monoclinic In$_3$Ga$_5$P$_7$As in #8, neutral In vacancy (V$_{\mathrm{In}}$) (site 2 of 3), 32-atom host supercell, chemical potentials taken from the elemental phases by HSE06 hybrid DFT (remark: doubtful: it includes the strain energy of another functional's geometry) → defect formation energy 4.8 eV
orthorhombic plutonium (Pu) in #70, (100) surface, 9.6 Å thin film by r2SCAN meta-GGA → surface energy 2.1 J/m2
monoclinic strontium metatantalate (SrTa$_2$O$_6$) in #12 by DFT (PBEsol) → volume 15 Å³/atom; vs measured: SrTa2O6 (Pnma): volume = 13.12 Å³/atom (diffraction)
CaIrO3-type magnesium metasilicate, Cr dopant on a Si site (Cr$_{\mathrm{Si}}$), 1/12 substitution by HISS → calculated widest gap near the Fermi level 3.410 eV, calculated gap between filled and empty levels 3.410 eV, net spin moment of the cell 2 μB, largest spin moment on one atom 1.792 μB; vs measured: undoped MgSiO3 (enstatite, Pbca): band gap = 8.8 eV (300 K, normal-incidence specular reflectance)